Computed values

According to PBE+D3(BJ), CdAsTe3 (C2/m) (-3% biaxial strain in the (001) plane) has a lattice parameter a of 6.801 Å, a b of 11.82 Å, a lattice parameter c of 7.646 Å, a theoretical density of 6.444 g/cm^3, a mean nearest-neighbour distance of 2.645 Å and a shortest bond length from As to its first coordination sphere of 2.553 Å. At the DFT-LDA level, Si6C5Ge (P3m1) (remark: doubtful: it includes the strain energy of another functional's geometry) shows a formation energy of -0.05 eV/atom. According to r2SCAN meta-GGA, gamma-Nb4N3 (I4/mmm) (+3.6% shear strain between [110] and [001]) has a calculated band gap Eg of 0.00 eV. When unstrained Nb4N3 (tetragonal, I4/mmm) is measured, the band gap is 0 eV (a metal, no gap). According to PW91, MoN (P6_3/mmc) (-1% biaxial strain in the (0001) plane) has a density of electronic states g(E) within roughly 0.2 eV on either side of the Fermi level of 0.365 states/eV per atom. At the GFN1-xTB (tight binding) level, 8H-SiC (P63mc) (+1.6% biaxial strain in the (0001) plane) shows an average electron effective mass of 0.55 m_e. When unstrained SiC (phase not stated) is measured, the electron mass is 0.6 m_e (mean value). According to DFT (PBE), β-FeB (Pnma) (no spin) has a lattice parameter a of 5.218 Å, a b of 3.101 Å, a lattice parameter c of 3.908 Å, a theoretical density of 7.001 g/cm^3 and a mean nearest-neighbour distance of 1.968 Å. Experiment gives FeB (Pnma) a = 5.502, b = 2.948, c = 4.06 Å (300 K, diffraction, on the paper's own axes) and a density of 6.75 g/cm³. According to MACE-MPA-0 (machine-learned potential), Sr2TiSnO6 (P4/mmm) (+0.5% uniaxial strain along [100]) has an energy relative to the unstrained structure of 0.236 meV per atom and an applied uniaxial stress (σ > 0 for tension) of 1.151 GPa. At the r2SCAN meta-GGA level, Nb3Hf (P2/m) (remark: doubtful) shows an average Fermi velocity of 3.734 10⁵ m/s. According to r2SCAN meta-GGA, 1T-TiSe2 (+1.5% biaxial strain in the (0001) plane, other dimensions held) has a density of electronic states g(E) within roughly 0.2 eV on either side of the Fermi level of 0.216 states/eV per atom and an average Fermi velocity of 3.544 10⁵ m/s. According to SevenNet-l3i5+D3(BJ) (machine-learned potential), HfS2 (P6_3mc) has a cell volume per atom of 21.9 Å³/atom. At the r2SCAN meta-GGA level, HfTiCN (P4/mmm) (remark: doubtful: it includes the strain energy of another functional's geometry) shows a formation energy of -1.54 eV/atom. According to HSE06@PBE, GaP (F-43m) (on the lattice of GaAs) has a calculated smallest direct gap of 1.250 eV. In the lab, unstrained GaP (zincblende, F-43m) shows a smallest direct gap of 2.78 eV (300 K).